Calculated properties

## tetragonal HfTiAg (space group P4/mmm)
PBEsol+DMFT results
largest screened d-shell local moment in the paramagnetic phase: 0.107 μ_B
largest instantaneous d-shell magnetic moment: 1.651 μ_B
quasiparticle mass enhancement factor m*/mb: 1.092

## CsTaAs2O8 (space group C2/m)
DFT (PBEsol) results
heat of formation: -1.90 eV atom⁻¹

## trigonal Mn₂Co₃Al (space group P3̄m1)
MACE-MPA-0 (machine-learned potential) results
lowest ω_opt(Γ) (< 0 if imaginary): 105.2 cm-1

## trigonal Rb₂Sn₂AsBi (space group P3m1)
DFT (r2SCAN) results
heat of formation: -0.39 eV atom⁻¹

## TaNb3Ni8Cu4 (space group Fmm2), at 5 GPa
DFT (r2SCAN) results
computed bandgap energy: 0.00 eV

## cubic Kr (space group Fm3̄m)
rVV10 results
bulk modulus B0: 5 GPa
measured: Kr (fcc, Fm-3m): bulk modulus = 3.5 GPa (0 K, adiabatic)

## Ti₄AlN₃ MAX phase, +1.2% isotropic strain within the (0001) plane
DFT (PBEsol) results
atomic volume: 11.3 Å³ per atom
measured: unstrained Ti4AlN3 (P63/mmc): volume = 11.33 Å³/atom (diffraction)

## antifluorite Mg₂C, -2.25% isotropic strain within the (001) plane
DFT (PBEsol) results
electron band mass: 0.26 m₀